Computed values

formula	symmetry	case	theory	result	experiment
Pb3CdSe2Te2	R3m	-	hybrid DFT (HSE06)	E_form -0.51 eV/atom	-
ε-InSe	P-6m2	+0.8% uniaxial strain along [0001]	DFT (r2SCAN)	computed E_gap 0.92 eV	unstrained InSe (P-6m2): band gap = 1.31 eV (4 K, near-band-edge photoluminescence peak)